Calculated properties

At the RPBE level, HfZrO4 in Pc shows a mean atomic volume of 12 Å3/atom.
At the SevenNet-l3i5 (machine-learned potential) level, rhombohedral Co3Cu3Al2 in R-3m shows a mean atomic volume of 12 Å3/atom.
At the MACE-MPA-0 (machine-learned potential) level, rhombohedral GaAlNP in R3m shows a mean atomic volume of 16 Å3/atom.
At the MACE-MPA-0 (machine-learned potential) level, monoclinic NaLaHfZrO6 in Cm shows a mean atomic volume of 14 Å3/atom.
At the LDA level, orthorhombic ZnGeAsP in I212121 shows a mean atomic volume of 21 Å3/atom.
At the PBEsol level, full-Heusler MnRh2Sn shows a mean atomic volume of 15 Å3/atom. When it is measured, the volume is 15.20 Å³/atom (diffraction).
At the PET-OMAD-S (machine-learned potential) level, rhombohedral BiSb in R3m shows a mean atomic volume of 32 Å3/atom.
At the rev-vdW-DF2 level, zinc-blende MgSe in F-43m shows a mean atomic volume of 27 Å3/atom.
According to PBE, cubic NaLiS in F-43m has a mean atomic volume of 20 Å3/atom.
At the PET-MAD-S 1.6 (machine-learned potential) level, triclinic TaNbGeSe in P1 shows a mean atomic volume of 18 Å3/atom.
At the PBE level, rhombohedral RuAg in R-3m shows a mean atomic volume of 16 Å3/atom.
At the PBEsol level, ScInAlBP4 in Cm shows a mean atomic volume of 18 Å3/atom.